Fe2Pt3Ni3 in P4mm, +1% uniaxial strain along [001] / DFT (PBEsol) (remark: doubtful) / near-Fermi-level density of states (DOS, window half-width ≈ 0.2 eV): 1.700 states/eV per atom / DOS spin polarization near E_F: -26.76 % / strain energy: 147.9 meV atom⁻¹ / uniaxial stress (+ tensile, − compressive): 7.319 GPa
monoclinic Ti3SiO8 in P2/m / DFT (PBEsol) / shortest Ti nearest-neighbour distance: 1.902 Å / largest Ti–ligand distance in the first coordination shell: 2.013 Å
BeGeCTe in R3m / DFT-LDA (remark: doubtful: it includes the strain energy of another functional's geometry) / formation enthalpy: 0.71 eV atom⁻¹
orthorhombic ordered Sn0.5Ge0.5 in Pmma / GFN1-xTB (tight binding) / VRH shear modulus G: 20.94 GPa / polycrystalline Young's modulus (Hill): 56.83 GPa / isotropic Poisson ratio (VRH): 0.357 / empirical Vickers hardness estimate: 3.161 GPa / polycrystalline longitudinal sound velocity: 4.098 km s⁻¹ / aggregate shear-wave velocity V_S: 1.931 km s⁻¹
LiCrS2 in C2/m / DFT (PBEsol) / largest atomic spin magnetic moment: 2.656 μB; vs experimental value: LiCrS2 (P-3m1): ordered moment = 2.26 μB (for Cr, powder neutron diffraction)
rhombohedral Ni3In2PBr in R3m, biaxial ε_∥ = -2%, (0001) plane / DFT (PBEsol) / near-Fermi-level density of states (DOS, window half-width ≈ 0.2 eV): 0.467 states/eV per atom / strain energy: 6.857 meV atom⁻¹ / mean in-plane stress (negative in compression): -3.339 GPa
orthorhombic FeNiB2 in Pmn21, biaxial ε_∥ = +2.4%, (001) plane / DFT (PBE) / strain energy: 12.70 meV atom⁻¹ / mean in-plane stress (negative in compression): 10.44 GPa
BeAu in Pm-3m / DFT (PBEsol) / crystallographic density D_x: 13.62 g/cm^3 / average distance from each atom to its closest neighbor: 2.536 Å / a: 2.928 Å / Au-site bond length averaged over the 8 nearest neighbours: 2.536 Å
trigonal KAlMo2O8 in P-3m1, biaxial ε_∥ = -1.2%, (0001) plane / DFT (PBE) / strain energy: 2.705 meV atom⁻¹ / mean in-plane stress (negative in compression): -2.012 GPa
rocksalt GaN / GFN1-xTB (tight binding) / VRH shear modulus G: 68.70 GPa / polycrystalline Young's modulus (Hill): 172.5 GPa / energy difference ΔE with respect to the wurtzite phase: 383.9 meV atom⁻¹ / isotropic Poisson ratio (VRH): 0.255 / polycrystalline longitudinal sound velocity: 5.745 km s⁻¹ / aggregate shear-wave velocity V_S: 3.293 km s⁻¹; vs experimental value: GaN (P63mc): shear modulus = 118 GPa, Young's modulus = 308 GPa (single crystal), Poisson's ratio = 0.255 (isotropic average of measured elastic constants), longitudinal speed of sound = 7.799 km/s (single crystal, average of measured single-crystal elastic constants), transverse speed of sound = 4.44 km/s (from the single-crystal elastic constants)
tetragonal Fe2PtCo9 in P4/mmm / DFT (PBEsol) / magnetic moment: 1.61 μB/atom
α-Bi2SeO5 in Aem2, +1.5% uniaxial strain along [001] / SevenNet-l3i5+D3(BJ) (machine-learned potential) / strain energy: 1.009 meV atom⁻¹ / uniaxial stress (+ tensile, − compressive): 1.356 GPa